DFT results

| Formula | Symmetry | System | Functional | Result | expt. |
|---|---|---|---|---|---|
| Sr4PtO6 | R-3c | -1% uniaxial strain along [1-100] | DFT (PBEsol) | cell length a 9.633 Å; c 11.88 Å; ρ 6.647 g/cm^3; average distance from each atom to its closest neighbor 2.237 Å; minimum first-shell coordination distance d_min of Sr 2.446 Å; longest Sr bond length in the first coordination shell 2.752 Å | unstrained Sr4PtO6 (R-3c): a = 9.74, c = 11.9 Å (diffraction) |
| NaLaHf2O6 | P4/mmm | - | DFT (PBEsol) | cell volume per atom 13.5 A^3/atom | - |
| L12 triiron aluminide | - | - | WC | cell volume per atom 11.7 A^3/atom | - |
| rhombohedral InGa3P4 | R3m, rhombohedral | - | SevenNet-0 (machine-learned potential) | formation energy from the elements -0.35 eV per atom | - |
| rhombohedral Nb2Si3C5 | R3m, rhombohedral | - | AM05 | density of states within about 0.2 eV of the Fermi energy 0.376 states/eV per atom | - |
| orthorhombic Nb2O5 (niobia) | Pmmn, orthorhombic | -1% uniaxial strain along [001] | AM05 | calculated electronic band gap 2.08 eV | unstrained Nb2O5 (phase not stated): band gap = 3.41 eV |
| monoclinic PtPd2NiSi4 | Pm, monoclinic | - | DFT (PBE) | density of states within about 0.2 eV of the Fermi energy 0.262 states/eV per atom | - |
| rhombohedral La2Ag4PbGa | R-3m, rhombohedral | - | PET-MAD-S 1.6 (machine-learned potential) | formation energy from the elements -0.31 eV per atom | - |